[DFT (r2SCAN)] Al₂GeTe (space group I4̄2d), under +1.5% shear between [100] and [001]: calculated smallest direct gap = 1.343 eV
[DFT (PBEsol)] thorium nitride bromide (space group P4/nmm), (001) in-plane biaxial strain of -1.5% (remark: doubtful: it relaxed to a cell whose proportions differ from the given one's by over 8%): calculated smallest direct gap = 2.487 eV
[DFT (PBEsol)] 2H delafossite silver aluminum oxide, under +2.25% shear between [112̄0] and [0001]: calculated smallest direct gap = 2.596 eV
[DD-r2SCANH] ScAlN₂ (space group R3̄m): calculated smallest direct gap = 3.943 eV
[HSE06+D3(BJ)] skippenite (Bi₂Se₂Te) (space group R3̄m), pressure: 6 GPa: calculated smallest direct gap = 0.887 eV; vs experiment: Bi2Se2Te (alloy, R-3m) at ambient pressure: band gap 0.25 eV (ARPES at 10-80 K)
[r2SCAN0] NaInZrSe₃ (space group P2₁/m), cell parameters taken from AgInZrSe₃: calculated smallest direct gap = 2.085 eV
[r2SCAN+D3(BJ)-ATM+SOC] YInSbAsO₈ (space group I4̄m2): calculated smallest direct gap = 2.504 eV
[MS2] Ag₃AuTe₂ (space group R32): calculated smallest direct gap = 1.085 eV; vs experiment: Ag3AuTe2 (cubic petzite, I4132): band gap 0.58 eV (powder, 300 K, UV-Vis-NIR diffuse reflectance)
[r2SCANh] InAl₃N₄ (space group Pm), cell parameters taken from GaAl₃N₄: calculated smallest direct gap = 3.782 eV
[hybrid DFT (HSE06)] thallium hexafluoroarsenate (space group R3̄), (112̄0) in-plane biaxial strain of +1.5%: calculated smallest direct gap = 6.390 eV
[hybrid DFT (HSE06)] Rb₂TiCl₄Br₂ (space group I4/m), cell parameters taken from Rb₂ZrCl₄Br₂: calculated smallest direct gap = 3.294 eV
[HISS] Hg₄S₃Se (space group Cm): calculated smallest direct gap = 0.569 eV
[TPSSh] YInN₂ (space group Pmn2₁): calculated smallest direct gap = 1.784 eV
[r2SCAN0] chalcopyrite copper aluminum telluride, (100) in-plane biaxial strain of +3%: calculated smallest direct gap = 2.966 eV, energy relative to the unstrained cell = 10.60 meV/atom, mean in-plane stress, positive in tension = 2.075 GPa; vs experiment: unstrained CuAlTe2 (chalcopyrite, I-42d): band gap 2.06 eV (300 K)
[MN15] MgPt₃O₆ (space group Cmmm): calculated smallest direct gap = 3.348 eV
[DFT (LDA)] RbNaTeCl6 (space group P312), on the lattice of RbNaTeBr6: calculated smallest direct gap = 3.105 eV
[hybrid DFT (HSE06)] SrSb₂SnO₆ (space group R3), +4.5% [0001] uniaxial strain, lateral dimensions fixed: calculated smallest direct gap = 4.414 eV
[hybrid DFT (HSE06)] CdHgSeTe (space group Pm), +1.6% [001] uniaxial strain, lateral dimensions fixed: calculated smallest direct gap = 0.448 eV, energy relative to the unstrained cell = 1.815 meV/atom, uniaxial stress, positive in tension = 1.136 GPa
[r2SCANh] Cs₂OsO₂Br₄ (space group C2/m): calculated smallest direct gap = 2.898 eV
[hybrid DFT (HSE06)] MgO2 (space group Pa-3), -1% biaxial strain in the (001) plane: calculated smallest direct gap = 6.325 eV; vs experiment: MgO2 (Pa-3): optical gap 4.41 eV (nanostructure, UV-Vis absorption)
[DD-r2SCANH] Hf₂ZrSSe₅ (space group Cm), (001)-plane biaxial strain: +2%, cell clamped out of plane: calculated smallest direct gap = 2.281 eV
[DFT (PBEsol)] CdZn₃TeSe₃ (space group Pm): calculated smallest direct gap = 0.734 eV
[rSCAN] Sc2InN3 (space group P-3m1), +0.5% uniaxial strain along [0001]: calculated smallest direct gap = 2.441 eV
[hybrid DFT (HSE06)] MgLi4P2 (space group P42/mnm): calculated smallest direct gap = 0.690 eV
[DSH] SrSnP₂O₈ (space group C2/m): calculated smallest direct gap = 8.362 eV
[SOGGA11-X] Mg2PN3 (space group Cmc21), +1% uniaxial strain along [001], other dimensions held: calculated smallest direct gap = 8.021 eV
[hybrid DFT (HSE06)] Rb₂NaInBr₄ (space group P2/m): calculated smallest direct gap = 3.811 eV
[TASK] molybdenum ditelluride (space group P6̄m2): calculated smallest direct gap = 1.168 eV; vs experiment: MoTe2 (P63/mmc): smallest direct gap 1.03 eV (room-temperature photoluminescence)
[DFT (r2SCAN)] SrGaSb (space group P3m1): calculated smallest direct gap = 0.709 eV
[HSE12s] Ga₃Al₄P₃As₄ (space group R3m): calculated smallest direct gap = 2.092 eV
[TPSS] FeSi-type ruthenium monosilicide (space group P2₁3), (001) in-plane biaxial strain of +2.25% (remark: doubtful: the gap is so narrow that the bands may be crossed or inverted): calculated smallest direct gap = 0.296 eV; vs experiment: unstrained RuSi (P213): band gap 0.31 eV (activated resistivity)
[optB88-vdW] BaScAgS2Se (space group Cmcm), at 1 GPa: calculated smallest direct gap = 1.220 eV